Cs2PdCl6 (Fm-3m): theory against experiment

Highest zone-center phonon (calculated without LO-TO splitting): lab: 338 cm⁻¹ (powder, far-infrared ATR peak) | calculated: PET-OMAD-S (machine-learned potential) 334.8 cm⁻¹; PET-MAD-S 1.6+D3(BJ) (machine-learned potential) 334.9 cm⁻¹; DFT-PBEsol 338 cm⁻¹; DFT-r2SCAN 329.2 cm⁻¹
Lattice constant a: lab: 10.16 Å (K2PtCl6 type) | calculated: DFT-r2SCAN 10.3 Å; DFT-PBEsol 10.16 Å